## BaIrAs2 in Cmcm
r²SCAN+rVV10 results
calculated band gap Eg: 0.00 eV

## SrLaCuS3 in Pnma
HSE06 with spin-orbit coupling results
calculated band gap Eg: 1.96 eV
lab value: SrLaCuS3 (alloy, Pnma): band gap = 1.86 eV (diffuse reflectance)

## AgBO2 in Cc
an optimally tuned hybrid with spin-orbit coupling results
calculated band gap Eg: 4.36 eV

## In2GaAs3 in I-4m2
HSE06 results
calculated band gap Eg: 0.59 eV

## Li2SrSiTe4 in I-42m
HSE06+D3 results
calculated band gap Eg: 1.11 eV

## Zr4SnSi7 in P-1
r2SCAN results
calculated band gap Eg: 0.00 eV

## ErIrPb in P-62m
r2SCAN results
remark: 4f levels left out
calculated band gap Eg: 0.00 eV

## MgZn3O4 in Pm-3m
r2SCAN results
calculated band gap Eg: 1.88 eV
lab value: MgZn3O4 (alloy, P63mc): band gap = 3.83 eV (film, optical absorption)

## PbIBr2 in C2/m
G0W0 with spin-orbit coupling results
calculated band gap Eg: 3.15 eV

## UN in R-3m
HSE06 results
calculated band gap Eg: 0.00 eV
lab value: UN (Fm-3m): band gap = 0 eV (a metal, no gap)

## Cu2CdSiSe3S in Cm
HSE06 results
calculated band gap Eg: 1.69 eV

## BaGaH5 in Pmn21
HSE06 results
calculated band gap Eg: 4.17 eV

## NiZnBi in F-43m
r2SCAN results
calculated band gap Eg: 0.00 eV

## Ag4TeS5 in P-1
HSE06 results
calculated band gap Eg: 1.52 eV

## Hg8Cd7RhTe8Se8 in P1
r²SCAN+rVV10 results
calculated band gap Eg: 0.14 eV

## La2MgNi9 in R3m
r2SCAN results
calculated band gap Eg: 0.00 eV

## Ba8Sr23MgO32 in Pmmm
PBE0 results
calculated band gap Eg: 4.65 eV

## Bi14O20(SO4) in Cm
HSE06 results
calculated band gap Eg: 4.04 eV

## Zn26SnS27 in F-43m
r²SCANh results
calculated band gap Eg: 1.58 eV

## Ba4Sn11OsO16 in P1
HSEsol results
calculated band gap Eg: 1.35 eV

## petedunnite (CaZnSi2O6)
G0W0 with spin-orbit coupling results
calculated band gap Eg: 7.34 eV

## Mg5CdS6 in C2/m
HSE06 results
calculated band gap Eg: 3.06 eV

## Cd3ZnS4 in P-43m
an optimally tuned hybrid with spin-orbit coupling results
calculated band gap Eg: 2.87 eV

## RbGd2CuSe4 in Cmcm
HSE06 results
calculated band gap Eg: 1.73 eV

## AgCu7In8Te16 in I-4
r²SCANh results
calculated band gap Eg: 1.03 eV

## Cd8Te7S in F-43m
DD-r²SCANH with spin-orbit coupling results
calculated band gap Eg: 1.28 eV

## NaGe3SbTe5 in Cm
r²SCAN+rVV10 results
calculated band gap Eg: 0.64 eV

## LiHf2N3 in Immm
HSE06 results
calculated band gap Eg: 1.61 eV

## Al2Si2O7 in C2/c
DD-r²SCANH results
calculated band gap Eg: 9.52 eV

## Nb4NiBi2 in I4/mcm
r2SCAN results
calculated band gap Eg: 0.00 eV

## Bi16MnTi15O56 in P-1
HSE06 results
calculated band gap Eg: 2.97 eV

## BaSnS2 in P21/c
HSE06 results
calculated band gap Eg: 2.33 eV
lab value: band gap = 2.4 eV (monoclinic)